First-principles data

MACE-MPA-0 (machine-learned potential) run on AlGeNa in P4/nmm finished: volume = 20.9 Å³ per atom [measured: volume 21.46 Å³/atom (diffraction)]